Calculated properties

| Compound | Symmetry | System | Theory | Remark | Result | measured |
|---|---|---|---|---|---|---|
| CdSn3O4 | #38 | - | HSE06+D3(BJ) | - | formation energy -1.17 eV/atom | - |
| SrAs2O6 | #12 | on the lattice of SrV2O6 | DFT-r2SCAN | - | calculated smallest direct gap 2.829 eV | - |
| α-Bi2SeO5 | - | +1.6% uniaxial strain along [001] | r2SCAN+D3(BJ)-ATM | - | energy relative to the unstrained cell 1.122 meV/atom; uniaxial stress, positive in tension 1.430 GPa | - |
| Sn5STe4 | #12 | - | rSCAN | - | formation energy -0.27 eV/atom | - |
| Sr2OTe | P4/nmm | on the lattice of Ba2OTe | evGW@r2SCAN | - | calculated band gap 3.78 eV | - |
| Si3GeO8 | #3 | - | DFT-r2SCAN | - | density 4.923 g/cm³; mean distance to the nearest neighbour 1.770 Å; lattice constant a 4.132 Å; lattice constant b 5.106 Å; lattice constant c 4.555 Å; β of the conventional cell 90.65 ° | - |
| Ca3CuAg2 | #123 | - | PET-MAD-S 1.6 (machine-learned potential) | - | elastic constant C44 21.04 GPa; Poisson's ratio (Hill average) 0.315; longitudinal speed of sound in a polycrystal 3.828 km/s; transverse speed of sound in a polycrystal 1.990 km/s; elastic Debye temperature 230.1 K | - |
| Sc2LaSi6 | P6/mmm | - | DFT-PBEsol | - | bulk modulus 91 GPa | - |
| β-V2O5 | P21/m | - | CHGNet 0.3.0+D3(BJ) (machine-learned potential) | - | volume 11.2 Å³/atom | V2O5 (Pmmn): volume 12.80 Å³/atom (292 K, diffraction) |
| SrVF6 | R-3m | +2% biaxial strain in the (11-20) plane | LDA+U | - | largest spin moment on one atom 0.940 μB | - |
| Zr6ZnAg | #200 | - | DFT-r2SCAN | - | density of states within about 0.2 eV of the Fermi level 1.117 states/eV per atom | - |
| TiCuAl2 | #123 | on the lattice of ScCuAl2 | HISS | without LO-TO splitting | highest zone-center phonon frequency 314 cm-1 | - |